Li2MgPb [Fm-3m, No. 225]
functional: PET-MAD-S 1.6 (machine-learned potential)
remark: without LO-TO splitting
highest Γ-point phonon frequency: 325 cm-1

rock salt silver(I) fluoride [Fm-3m, No. 225], under biaxial strain of -0.5% in the (110) plane
functional: MACE-MPA-0 (machine-learned potential)
volume per atom: 16 Å^3/atom
expt.: unstrained AgF (Fm-3m): volume = 14.89 Å³/atom (diffraction)

RbYV2O6 [P4/mmm, No. 123]
functional: DFT-PBEsol
magnetic moment per atom: 0.2 μB/atom

bismuth antimonide [F-43m, No. 216]
functional: RPBE
remark: doubtful: it includes the strain energy of another functional's geometry
E − E(P2/m): 188.8 meV atom⁻¹

MgCu2VO4 [P-6m2, No. 187], under biaxial strain of -1.5% in the (0001) plane
functional: AM05+U
calculated band gap Eg: 0.0 eV

HfZr2O6 [P-3m1, No. 164]
functional: DFT (r2SCAN)
calculated minimum direct band gap: 4.282 eV

NiAg3 [P4/mmm, No. 123], -1.5% strain along [110], no Poisson relaxation
functional: MACE-MPA-0 (machine-learned potential)
strain energy: 1.490 meV atom⁻¹
longitudinal stress in uniaxial tension (+) or compression (−): -1.993 GPa

Fe5Co4Ni [P4/mmm, No. 123]
functional: DFT-PBE
D(E) averaged from about 0.2 eV below to about 0.2 eV above EF: 0.847 states/eV per atom
spin polarisation near the Fermi level: -67.70 %
largest local magnetic moment (spin contribution): 2.733 μB